{"compound": "tetragonal scheelite BiVO4", "method": "PET-MAD-S 1.6 (machine-learned potential)", "cell volume per atom [Å³/atom]": 12.7, "observed": "BiVO4 (Pbcn): volume 13.51 Å³/atom (diffraction)"}
{"compound": "tetragonal Mg2SnP2", "space_group": "P-4m2, #115", "method": "DFT-r2SCAN", "cell volume per atom [Å³/atom]": 21.1}